First-principles data

Pd2Si (dipalladium silicide) (Fm-3m, #225); r2SCAN+rVV10; formation enthalpy -0.6 eV per atom [experimental value: Pd2Si (P-62m): formation enthalpy = -240.2 kJ/mol]
MgV2O6 (magnesium metavanadate) (C2/m, #12), -3.6% strain applied along the [100] axis; PBEsol (remark: doubtful: a label or description may not fit the structure that was computed); lattice constant a 9.540 Å; length of lattice vector b 3.499 Å; lattice constant c 6.974 Å; ρ 3.224 g/cc; average distance from each atom to its closest neighbor 1.734 Å; shortest Mg–X distance (X in the first shell) 2.017 Å [experimental value: MgV2O6 (C2/m): a = 9.28, b = 3.501, c = 6.731 Å (powder, X-ray diffraction, on the paper's own axes)]
SrZrN2 (R-3m, #166); PBEsol; polycrystalline shear modulus in the Voigt-Reuss-Hill approximation 116.9 GPa; Young's modulus (Voigt–Reuss–Hill average) 283.0 GPa; elastic stiffness c11 325.2 GPa; elastic stiffness c12 82.68 GPa; elastic stiffness c13 76.49 GPa
Mg3Mn3Se4Te2 (P3m1, #156); LDA (remark: not the ground state); total magnetic moment per atom 1.2 μ_B/atom
CdInGaSe2Te2 (C2, #5); optB88-vdW; formation enthalpy -0.5 eV per atom
CuAgIn2S2Se2 (P1); MACE-MPA-0 (machine-learned potential); wavenumber of the lowest-lying optical phonon at the Brillouin zone centre (negative if imaginary) 43.89 cm^-1
K2HOCl (P21/m, #11), -1% strain applied along the [001] axis; PBEsol (remark: without LO-TO splitting); maximum zone-center phonon frequency (no LO-TO splitting) 3649 cm^-1
ordered Mg0.8Zn0.2O (R-3m, #166), (0001) in-plane biaxial strain of +1.6%; r2SCAN; volume 10 Å³/atom
rocksaline MgMoN2, biaxially strained by +2.4% in the (11-20) plane, cell otherwise fixed; r2SCAN; strain energy E_s 21.02 meV per atom; mean in-plane stress σ_∥ (positive = tensile) 13.96 GPa
VPd2 (Immm); HSE06; volume 14 Å³/atom [experimental value: volume = 14.18 Å³/atom (diffraction)]
YAu3P (P4mm, #99); r2SCAN; electronic density of states near the Fermi level (within about 0.2 eV) 0.304 states/eV per atom; orientationally averaged unscreened plasma frequency 4.627 eV; in-plane Drude plasma frequency 4.351 eV; ω_p ∥ c 5.133 eV; ρ_0λ averaged over transport directions 18.73 10⁻¹⁶ Ω m²; ρ_0λ within the basal plane 19.63 10⁻¹⁶ Ω m²
LuMgNO (P4/mmm, #123); PET-OMat-S (machine-learned potential); elastic stiffness c44 128.9 GPa; Poisson's ratio ν_H in the Hill approximation 0.192; longitudinal acoustic velocity (polycrystalline average) 6.394 km/s; transverse acoustic velocity v_T in polycrystalline form 3.949 km/s; Debye characteristic temperature from elastic data 565.9 K
YCoIrGe2 (I-4m2, #119); r2SCAN-L; formation enthalpy -0.6 eV per atom
Ca3Zn2Ga (P4/mmm, #123); PET-OMAD-S (machine-learned potential); volume 24 Å³/atom
Y2W2S9 (P-1, #2); r2SCAN; m_e* 0.66 mₑ
Ti3Cu (Pm-3n, #223); HSE06; formation enthalpy 0.0 eV per atom
Hf4AgCu (P4/mmm, #123); SevenNet-0 (machine-learned potential); volume 20 Å³/atom
zinc-blende BeS (F-43m), -3% biaxial strain in the (001) plane; PBEsol on HSE06 bands with spin–orbit coupling; direction-averaged μ_e at 300 K 699.1 cm² V⁻¹ s⁻¹; μ_n (∥ strain plane, avg., 300 K) 606.3 cm² V⁻¹ s⁻¹; electron mobility μ_e normal to the strain plane at 300 K 884.8 cm² V⁻¹ s⁻¹; μ_h (300 K, directional average) 257.9 cm² V⁻¹ s⁻¹; mean mobility of holes parallel to the strained plane at 300 K 250.4 cm² V⁻¹ s⁻¹; hole mobility perpendicular to the strained plane at 300 K 272.8 cm² V⁻¹ s⁻¹
MnTe (manganese(II) telluride) (Cmc21, #36), (100) in-plane biaxial strain of -1.2%; PBEsol; lattice constant a 4.441 Å; length of lattice vector b 7.284 Å; lattice constant c 7.099 Å; ρ 5.281 g/cc; average distance from each atom to its closest neighbor 2.646 Å; shortest Te–X distance (X in the first shell) 2.646 Å [experimental value: unstrained MnTe (hexagonal, P63/mmc): density = 6 g/cm³ (298 K)]
Ti2FeIr2PdAl2 (P-4m2), +2% biaxial strain in the (001) plane; WC; total magnetic moment per atom 0.1 μ_B/atom
NbRh3Ge2 (P4/mmm, #123); PBEsol; bulk modulus K 221 GPa
ordered Sc0.5In0.5N (R3m, #160), (0001) in-plane biaxial strain of -1%; LDA; computed min. direct gap 1.604 eV
CoNi2Cd3 (P4/mmm, #123); HSE06; volume 15 Å³/atom
Y3LiCu2 (P4/mmm, #123); HSE06; volume 23 Å³/atom
ordered GdCoSi1.5Ge1.5 (C2, #5); PBEsol+SOC; total magnetic moment per atom 1.4 μ_B/atom
BaSrCu3O5 (Amm2); PBEsol+DMFT; computed energy gap 0.0 eV
In2Al4P5Sb (P3m1, #156); HSE06 (remark: doubtful: it includes the strain energy of another functional's geometry); formation enthalpy -0.5 eV per atom
Li3TaO4 (trilithium tantalate) (C2/m, #12), (001) in-plane biaxial strain of +2%; r2SCAN; volume 10 Å³/atom [experimental value: unstrained Li3TaO4 (C2/c): volume = 9.43 Å³/atom (293 K, diffraction)]
PdAuIn2 (Immm); HSE06; computed energy gap 0.0 eV
La4YSi2O12 (Cm, #8); r2SCAN; ρ 5.612 g/cc; average distance from each atom to its closest neighbor 2.052 Å; lattice constant a 12.60 Å; length of lattice vector b 5.755 Å; lattice constant c 7.650 Å; lattice parameter β (conventional cell) 107.8 deg
BeCd2O3 (Imm2, #44), using the BeMg2O3 cell parameters; HSE06; computed min. direct gap 2.251 eV
CsBrF2 (R-3m); DD-RSH-CAM; computed min. direct gap 8.373 eV